Calculated properties

Crystal, Symmetry, Case, Functional, Remark, Mean atomic volume [A^3/atom], experimental value
Pb3Sn2Se2Te3, "R3m, rhombohedral", -, r²SCAN, -, 31.6, -
Zr3TaHf2N6, "R32, rhombohedral", -, r²SCAN, -, 11.6, -
cubic antiperovskite Mg3NSb, -, -, DFT-LDA, -, 15.8, -
Zn2Mg3Se5, "I-4m2, tetragonal", [110] axis strained uniaxially by +1%, LDA+U, -, 23.5, -
ZnTi3, "Pm-3n, cubic", -, vdW-DF-C09, -, 15.5, -
Rh5W3, "Amm2, orthorhombic", pressure: 4.5 GPa, HSE, -, 14.0, -
galena (lead(II) sulfide), "Fm-3m, cubic", -, r²SCAN, -, 26.7, "volume 25.98 Å³/atom (200 K, diffraction)"
Ge3Sn3C2, "R3m, rhombohedral", -, HSE03, -, 19.8, -
GaAg2BSe2S2, "C2, monoclinic", -, GGA-PBEsol, -, 19.7, -
In2SbBi, "I-42d, tetragonal", -, HSE, -, 36.7, -
PdNi2V, "P4/mmm, tetragonal", -, r²SCAN, -, 12.2, -
Ca2CdC3N6, C2/m, -, GGA-PBEsol, doubtful: it relaxed to a cell whose proportions differ from the given one's by over 8%, 13.9, -
Sn7Si, "R3m, rhombohedral", (11-20)-plane biaxial strain: -0.75%, GGA-PBEsol, -, 32.6, -
GaN (gallium(III) nitride), "R3m, rhombohedral", pressure: 5 GPa, GFN1-xTB (tight binding), -, 12.3, GaN (P63mc) at ambient pressure: volume 11.52 Å³/atom (diffraction)
MgB2SeS3, "Cm, monoclinic", -, optPBE-vdW, -, 18.5, -
CdCaNaP, "F-43m, cubic", -, PET-OMAD-S (machine-learned potential), -, 22.5, -
Co3Cu, I4/mmm, -, HSE, -, 11.9, -
GaB2NAs2, "P3m1, trigonal", -, HSE, -, 13.0, -
MgInCl3, Pm-3m, -, GAM, -, 26.0, -
Pt2Mo, "Immm, orthorhombic", (100)-plane biaxial strain: +0.8%, PET-OMat-S (machine-learned potential), -, 15.5, unstrained Pt2Mo (Immm): volume 15.06 Å³/atom (diffraction)
BeS (beryllium sulphide), "P-3m1, trigonal", (0001)-plane biaxial strain: -3%, PBEsol+D3(BJ), -, 13.9, -
Zn3CuCa2, "R-3m, rhombohedral", -, MACE-MPA-0 (machine-learned potential), -, 19.7, -
AlScYN3, "P3m1, trigonal", [1-100] axis strained uniaxially by +1.6%, N12, -, 11.1, -
InAlPAs, R3m, -, PBEsol+D3(BJ), -, 23.4, -
Ca4SbAs, "P4/mmm, tetragonal", -, PET-OMat-S (machine-learned potential), -, 31.2, -
InScAlN3, "P2/m, monoclinic", -, GGA-PBEsol, -, 10.8, -
MgPtCuIn, F-43m, -, PBEsol+SOC, -, 16.0, -
GaCo3Sc2, "R-3m, rhombohedral", pressure: 10 GPa, rVV10, -, 13.5, -
Si2GeSn, "P3m1, trigonal", (10-10)-plane biaxial strain: -1%, WC, -, 24.1, -
Zn3MgS3Te, "Pmn2_1, orthorhombic", -, GGA-PBEsol, -, 22.0, -
AlBi3Se6, "R3m, rhombohedral", -, HSE06+D3(BJ), -, 25.4, -
NaO3 (sodium ozonide), "P2_1, monoclinic", -, r2SCAN+rVV10, -, 12.5, NaO3 (Imm2): volume 13.33 Å³/atom (diffraction)